Computed values

Within DFT-LDA, a sheet of 14H-CdI2 [P3m1] (3 layers) is found to have a computed lowest direct band-gap energy E$_{dir}$ of 2.319 eV. When CdI2 (P63mc) is measured, the smallest direct gap is 3.8 eV (at an unstated temperature, by optical reflectivity, on a single crystal).
Within DFT (PBE), the (010) surface of Ba2AlAs [Amm2] (7.6 Å film) is found to have an E$_{surf}$ of 0.63 J/m².
The (010) surface of TaWGe2Si2 [Amm2] (9.3 Å film) was studied in r2SCAN meta-GGA, where its vacuum work function equals 4.26 eV.
a (11-20)-oriented Ga$_{2}$NP surface [#160] (5.3 Å slab) was studied in SevenNet-l3i5 (machine-learned potential), where its E$_{surf}$ equals 0.50 J/m².
Within DFT (PBEsol), B substituting for Si (site 4 of 8) in GeSi15 [Amm2] (1 in 30) is found to have a lattice parameter a of 7.628 angstrom, a lattice parameter b of 7.628 angstrom, a c-axis lattice parameter of 10.80 angstrom, an average of the 4 shortest interatomic distances from the doping site of 2.076 angstrom and a relative variation of the volume per atom of -2.877 %.
Within PET-OMat-S+D3(BJ) (machine-learned potential), a (11-20)-oriented In$_{4}$NP$_{2}$As surface [#160] (8.2 Å slab) is found to have an E$_{surf}$ of 0.62 J/m².
Ni$_{5}$CoPt$_{8}$Fe$_{2}$ [#121] was studied in DFT-LDA, where its net magnetic moment μ equals 0.79 μB/atom.
W$_{3}$Ge$_{2}$Si$_{4}$ [#12] was studied in PET-MAD-S 1.6 (machine-learned potential), where its mean atomic volume equals 13.9 Å³/atom.
Within PET-MAD-S 1.6 (machine-learned potential), the (100) surface of Nb2C [Pnma] (10.9 Å film) is found to have an E$_{surf}$ of 3.21 J/m².
Within DFT-LDA, MoSSe [#8] is found to have a hole effective mass m$_{h}$* harmonically averaged over directions of 0.831 m₀.
Within MACE-MPA-0 (machine-learned potential), CuAu-ordered Ga$_{2}$AsP is found to have a Voigt–Reuss–Hill shear modulus of 41.65 GPa, an isotropic Young's modulus in the Voigt–Reuss–Hill (VRH) scheme of 105.7 GPa, a mixing energy relative to GaAs and GaP in the F-43m structure of 4.710 meV atom⁻¹, a ν (Hill average) of 0.269, a polycrystalline longitudinal sound velocity of 5.357 km/s and a transverse acoustic velocity v$_{T}$ in polycrystalline form of 3.013 km/s.
TiHf$_{3}$O$_{8}$ [#121] was studied in DFT-LDA, where its lattice parameter a equals 4.959 angstrom and its c-axis lattice parameter equals 10.21 angstrom.
Within DFT (PBEsol), a (110)-oriented L21 InCo$_{2}$Fe surface (6.2 Å slab) is found to have a net magnetic moment μ of 1.33 μB/atom.
A neutral I interstitial in cesium iodate (CsIO$_{3}$) [#160] (35-site supercell) was studied in HSE06 hybrid DFT, where its computed gap between the highest occupied and lowest unoccupied levels equals 2.155 eV, its total magnetization of the cell equals 1 μ_B and its largest atomic spin magnetic moment equals 0.354 μ_B.
Within DFT (PBE), a (110)-oriented Mg$_{2}$Na$_{2}$SbAs surface [#51] (9.0 Å slab) is found to have an E$_{vac}$ − E$_{VBM}$ of 4.03 eV.
a (11-20)-oriented WTaN$_{2}$ surface [#156] (9.1 Å slab) was studied in DFT (PBEsol), where its vacuum work function equals 4.24 eV.
Within Stillinger-Weber (force field), HgZn4Se3Te2 [R3m] is found to have a lowest ω$_{opt}$(Γ) (< 0 if imaginary) of 30.70 cm⁻¹.
Sn$_{3}$SiC$_{4}$ [#156] was studied in SCAN, where its computed band gap E$_{g}$ equals 0.00 eV.
Within rev-vdW-DF2, B$_{3}$AlP$_{4}$ [#115] is found to have a computed width of the largest electronic gap close to E$_{F}$ of 0.587 eV and a computed gap between the highest occupied and lowest unoccupied levels of 0.587 eV.
Within DFT (PBEsol), Co incorporated on the Al sublattice in lithium aluminum hydride (LiAlH$_{4}$) [#215] (1/8 substitution) is found to have a total magnetization of the cell of 2 μ_B and a largest atomic spin magnetic moment of 1.359 μ_B.
Within DFT (PBE), O incorporated on the N sublattice (site 2 of 2) in δ-molybdenum mononitride [#186] (1/16 substitution) is found to have a substitution energy of -1.18 eV.
a (100)-oriented anatase-type zirconia surface [#141] (10.1 Å slab) was studied in HSE06@PBE, where its computed lowest direct band-gap energy E$_{dir}$ equals 5.910 eV. Experimentally, bulk ZrO2 (monoclinic, P21/c) has a smallest direct gap of 5.3 eV (electron energy loss spectroscopy).
PtSeTe [#156] was studied in DFT (PBEsol), where its formation energy equals -0.40 eV per atom.
Within SevenNet-l3i5 (machine-learned potential), LaZn3Pt2 [P6/mmm] is found to have a mean atomic volume of 18.8 Å³/atom.